DFT results

According to rMS-RPBEl, a neutral W vacancy (site 2 of 2) in WIr2Rh (space group Amm2) (32-atom cell, from the pure elements) (remark: doubtful: it includes the strain energy of another functional's geometry) has a formation energy of 2.9 eV.
According to HSE06, the Sn_In defect (next to 4 In and 8 Ti) in Ti5In3 (space group Cmmm) (1 in every 12 substituted) has a density of states within about 0.4 eV of the Fermi level of 0.737 states/eV per atom.
According to PBEsol+U, Cu3AgNb4O12 (space group P1) has a computed band gap of 1.0 eV.
At the r²SCAN level, the (11-20) face of Ti4C2SSe (space group P-6m2) (6.4 Å thick) shows a surface energy of 2.2 J/m².
At the r2SCAN+rVV10 level, the Rh_Ir defect in VMnIr2 (space group P4/mmm) (1 in every 16 substituted) (remark: doubtful: it includes the strain energy of another functional's geometry) shows a substitution energy of 0.2 eV.
According to PBEsol, Fe5Si2Ge (space group I4/mmm) has a volume of 11 Å³ per atom.
According to SOGGA, the (0001) face of Mg4PdAu2 (space group R-3m) (21.9 Å thick) has a work function of 3.4 eV.
According to HISS, the (100) face of SnGe7C2 (space group I-4m2) (7.4 Å thick) has a computed band gap of 0.0 eV.
According to r2SCAN+SOC, the La_Zr defect (site 1 of 4) in Zr5Te6 (space group P-3m1) (1 in every 15 substituted) has a density of states within about 0.4 eV of the Fermi level of 0.618 states/eV per atom.
According to r²SCAN, the Gd_Ca defect in scheelite-type CaMoO4 (1 in every 4 substituted) has a net spin moment of the cell of 7.998 μB and a largest spin moment on one atom of 6.768 μB.
According to HSE06, SrPdSi (space group P2_13) has a computed band gap of 0.0 eV.
According to LDA, the (0001) face of Y4Zr3O12 (space group R-3) (8.8 Å thick) has an electron affinity of 2.7 eV.
At the r²SCAN level, the Pt_Au defect (site 3 of 3) in Sc3NiAu2 (space group P-3m1) (Pt doping level: 25%) shows a lattice constant a of 4.649 Å, a lattice constant c of 11.52 Å, a mean distance from the doped site to its 14 nearest neighbours of 3.028 Å and a change in volume per atom of -1.581 %.
According to PET-MAD-S 1.6+D3(BJ) (machine-learned potential), the As_P defect in TaPO5 (space group P4/nmm) (1 in every 8 substituted) has a substitution energy of 4.3 eV.
At the LDA level, Cs2AgPbBr3Cl3 (space group Fmm2) shows a volume of 31 Å³ per atom.
According to HSE06, the Ca_Sn defect in Ruddlesden-Popper Ba2SnO4 (space group I4/mmm) (1 in every 5 substituted) has a computed widest gap near the Fermi level of 3.166 eV, a computed gap between filled and empty levels of 0.973 eV, a net spin moment of the cell of 2 μB and a largest spin moment on one atom of 0.857 μB.
At the PBEsol level, SrNi2Mg3 (space group P6/mmm) shows a density of states within about 0.4 eV of the Fermi level of 0.543 states/eV per atom, a shear modulus (Hill average) of 30.08 GPa, a Young's modulus (Hill average) of 75.90 GPa, an elastic constant C11 of 81.22 GPa, an elastic constant C12 of 27.20 GPa and an elastic constant C13 of 42.45 GPa.
At the r²SCAN level, the Cl_S defect (site 4 of 4) in In3GaS4Te2 (space group Cm) (1 in every 12 substituted) shows a substitution energy of 0.0 eV.
According to PBEsol, the H_i^{×} defect in PbCl2-type CaF2 (24-atom host supercell) has a net spin moment of the cell of 1 μB and a largest spin moment on one atom of 0.547 μB.
At the LDA level, Mg3Sc4Ru (space group P4/mmm) shows a density of states within about 0.4 eV of the Fermi level of 0.915 states/eV per atom.
According to HSE06, Rb2RhF6 (space group P-3m1) (remark: doubtful: it includes the strain energy of another functional's geometry) has a formation energy of -2.3 eV per atom.
According to PBEsol+SOC, the (001) face of perovskite SmVO3 (5.4 Å thick) has a work function of 3.4 eV.
At the PBEsol level, the V_In^{×} defect in ScInAl2N4 (space group P3m1) (32-atom host supercell) shows a net spin moment of the cell of 2.996 μB and a largest spin moment on one atom of 0.488 μB.
At the TM level, the Sn_In defect in Mg2TiRh4In (space group P4/mmm) (1 in every 4 substituted) shows a density of states within about 0.4 eV of the Fermi level of 0.260 states/eV per atom.
According to LDA, LaScO3 (space group R3c) has a computed band gap of 4.1 eV. When LaScO3 (Pnma) is measured, the band gap is 6.0 eV (onset of optical conductivity).
According to r2SCAN+D3(BJ), the Si_In defect in β-InSe (space group P6_3/mmc) (1 in every 16 substituted) has a lattice constant a of 4.018 Å, a lattice constant c of 16.85 Å, a mean distance from the doped site to its 4 nearest neighbours of 2.426 Å and a change in volume per atom of -1.242 %.
At the mBEEF level, In6AlPAs6 (space group Imm2) shows a computed widest gap near the Fermi level of 0.408 eV and a computed gap between filled and empty levels of 0.408 eV.
According to HSE06, the V_N^{×} defect (next to 3 Nb and 3 Ti) in TiNb3C2N2 (space group R3m) (32-atom cell, μi = μi(pure element)) (remark: doubtful: it includes the strain energy of another functional's geometry) has a formation energy of 1.7 eV.
According to r²SCAN, the (001) face of Hf2TiN2 (space group C2/m) (5.6 Å thick) has a surface energy of 2.5 J/m².
According to PBEsol, the V_Ni^{×} defect in NbNi2 (space group I4/mmm) (27-atom host supercell) has a density of states within about 0.4 eV of the Fermi level of 0.668 states/eV per atom.
At the r2SCAN+SOC level, Y4BiTe3 (space group I4/mmm) (remark: doubtful: it includes the strain energy of another functional's geometry) shows a formation energy of -1.4 eV per atom.
At the r2SCAN+SOC level, CsTlTcFCl5 (space group Imm2) shows a volume of 27 Å³ per atom.